Simulation summary

With r²SCAN+rVV10, we obtain for Sc3TlO (space group Pm-3m) an incompressibility of 111 GPa.

Calculations on pseudowollastonite-type SrGeO3 with DFT-r2SCAN yield an incompressibility of 71 GPa. In the lab, SrGeO3 (Pm-3m) shows a bulk modulus of 203 GPa (powder, synchrotron X-ray diffraction at 22-55 GPa).

Calculations on CdGa4As4Se (space group R3m) (temperature: 300) with Boltzmann equation in PET-MAD, on a structure that the potential relaxed and DFT didn't yield a mean lattice thermal conductivity κL at room temperature (BTE, machine learning potential) of 11.22 W/(m K), a maximum directional lattice thermal conductivity κ_lat at room temperature (BTE with MLIP force constants) of 13.94 W/(m K), a LTC in the most thermally resistive direction at room temperature from the phonon Boltzmann equation with MLIP force constants of 5.77 W/(m K), a highest-to-lowest directional ratio of lattice thermal conductivity κl at room temperature obtained by solving the BTE with a machine learning potential (MLP) of 2.41, an isotopically pure mean κL at room temperature (MLIP, BTE) of 11.46 W/(m K) and an average phonon linewidth-to-frequency ratio at room temperature from the Boltzmann transport equation with a machine-learned interatomic potential of 0.84 %.

Calculations on Ba2Ru3O10 (space group C2/m) with DFT-r2SCAN yield a ΔHf of -1.7 eV atom⁻¹.

With r²SCAN+rVV10, we obtain for Ba2W3O10(10-1) surface (space group C2/m) a surface energy γ of 1.0 J/m2.

Calculations on Mo9O26 (space group P2/c) with r²SCAN+U yield a modulus of rigidity of 50 GPa and a modulus of elasticity of 128 GPa.

With r²SCANh, we obtain for ilmenite KSbO3 a volume of 15 Å3/atom. When it is measured, the volume is 15.11 Å³/atom (diffraction).

Calculations on Cu3AsSe2S2 (space group C2) with DFT-r2SCAN yield an incompressibility of 74 GPa.

With r²SCAN+rVV10, we obtain for K3SbSe3 (space group P213) an incompressibility of 17 GPa.

With Boltzmann equation in PET-MAD, on a structure that the potential relaxed and DFT didn't, we obtain for ZrTe4 (space group P4/mcc) (temperature: 300, grain: 50) an average phonon linewidth-to-frequency ratio at room temperature from the Boltzmann transport equation with a machine-learned interatomic potential of 1.55 %, a proportion of lattice thermal conductivity due to interband phonon tunnelling at room temperature (Boltzmann transport, machine-learned interatomic potential) of 1.48 %, a τ_4ph⁻¹/τ_tot⁻¹ for heat-carrying phonons at room temperature (machine-learned potential, Boltzmann equation) of 4.7 % and a thermal-conductivity-weighted median phonon mean free path at room temperature from the BTE with a machine-learning interatomic potential of 65.7 nm.

Calculations on Be2TeS (space group I-42d) with PBEsol, with HSE06's band energies yield an n-type weighted mobility μn(md*/m0)^(3/2) of 180 cm2/V·s, a μ(m*_DOS/m0)^(3/2) for holes of 120 cm2/V·s, an in-plane hole mobility (ab plane of a tetragonal, trigonal or hexagonal crystal) of 190 cm2/V·s, an electron mobility along the c axis of a tetragonal, trigonal or hexagonal crystal of 310 cm2/V·s and an ambipolar charge-carrier mobility (μ_amb) of 313 cm2/V·s.

With DFT-r2SCAN, we obtain for Sc5ZrC4 (space group C2/m) a modulus of rigidity of 86 GPa and a modulus of elasticity of 207 GPa.

Calculations on CoZn2 (space group I41/amd) with Meep, on r²SCAN yield a 248 nm extinction ratio as a wire-grid polarizer of 27.7 dB and a pass-axis transmittance of the wire grid at 248 nm of 52 %.

With DFT-r2SCAN, we obtain for Lu2WO6 (space group P2/c) a highest principal lattice thermal conductivity (LTC) at room temperature from an r2SCAN phonon BTE calculation of 5.67 W/(m K).

With DFT-r2SCAN, we obtain for Mg2OSe (space group Pmmn) a calculated minimum vertical gap between the valence and conduction bands of 3.39 eV.

With DFT-r2SCAN, we obtain for Sr2CuGaO3S (space group P4/nmm) a highest principal lattice thermal conductivity (LTC) at room temperature from an r2SCAN phonon BTE calculation of 3.52 W/(m K).

With DFT-r2SCAN, we obtain for CaPtSn (space group Pnma) a density of 8.75 g/cm³, an energy relative to competing phases of -81 meV/atom, an atomization energy per atom of 4.68 eV atom⁻¹ and a DOS at EF of 0.38 per eV per atom.

Calculations on VNiAs (space group Pnma) with r²SCAN+rVV10 yield a ΔHf of -0.5 eV atom⁻¹.

Calculations on CuInTe2 (space group I-42d) with r²SCAN, quasi-harmonic to first order yield a mean linear thermal expansion coefficient at room temperature from r2SCAN of 9.9 ppm/°C, a linear thermal expansivity α averaged from 300 K to 1000 K using the r2SCAN meta-GGA of 10.3 ppm/°C, an average Grüneisen parameter at room temperature (r2SCAN) of 1.09 and a constant-volume thermal pressure coefficient at room temperature from the r2SCAN functional of 1.44 MPa/K. In experiments on it, the linear thermal expansion coefficient is 7.1 10⁻⁶/K (chalcopyrite, 300 K).

Calculations on Ag2HgSnTe4 (space group I-4) (gap: own, wavelength: 365, period: 100, width: 30, height: 150) with r²SCAN, with independent particles yield a 365 nm refractive index (RI) of the film of 2.88 and an imaginary refractive index k of the film at 365 nm of 1.43.

With DFT-r2SCAN, we obtain for Al (space group Fm-3m) a volume of 16 Å3/atom. In experiments on Al (Fm-3m), the volume is 16.60 Å³/atom (diffraction).

Calculations on Cr3Si-type Nb3Pt with DFT-r2SCAN yield a calculated band gap of 0.0 eV. When it is measured, the band gap is 0 eV (A15, a metal, no gap).

With DFT-r2SCAN, we obtain for ScMg2Ni (space group Cmcm) a 300 K resistivity of 8-nm-wide square nanowires calculated with the r²SCAN functional of 31.8 μΩ·cm.

With DFT-HSE06, we obtain for LaY3Sc4O12 (space group Pm) a calculated band gap of 6.2 eV.

Calculations on SrGa4Se7 (space group Pmn21) with r²SCAN's bands fitted to HSE06's (with spin-orbit coupling) yield a SOC-included HSE06 gap of the input bands of 2.70 eV.

Calculations on Ca2RuGa3 (space group P63/mmc) with DFT-r2SCAN yield a magnetic moment per atom of 0.0 μB/atom.

With DFT-r2SCAN, we obtain for Zr2GaN (space group P63/mmc) a relative spread of the superconducting gap over the Fermi surface (r2SCAN, with any SOC correction) of 105 %, a clean-limit λL (r2SCAN, SOC-corrected where applicable) of 59 nm, a ξ_clean (r²SCAN, incl. spin-orbit coupling correction, if any) of 609 nm, an electron–phonon coupling constant times mean square phonon energy (r2SCAN, including any spin–orbit correction) of 317 meV² and an α²F-weighted log-average phonon energy from r2SCAN, including any correction for SOC of 17.2 meV.

Calculations on Y3Ag (space group Pnma) with r²SCAN+rVV10, from the Fermi surface yield a ⟨ħω_p⟩ of 1.26 eV.

Calculations on CdSbAs (space group C2) with G0W0@r²SCAN (with r²SCAN's spin-orbit coupling added) yield a calculated G0W0+SOC direct band gap of 0.88 eV and a calculated difference between the direct and fundamental band gaps (G0W0+SOC) of 0.32 eV.

Calculations on Nb2RuB2 (space group P4/mnc) (compare: mixture) with RPBE yield a RPBE band gap of 0.00 eV.

Calculations on Ca3Ga2Ge4O14 (space group C2) with DFT-r2SCAN yield a magnetic moment per atom of 0.0 μB/atom.

With DFT-r2SCAN, we obtain for ZrSn2 (space group Fddd) a density of 7.97 g/cm³, an energy relative to competing phases of -46 meV/atom, an atomization energy per atom of 4.47 eV atom⁻¹ and a DOS at EF of 0.34 per eV per atom.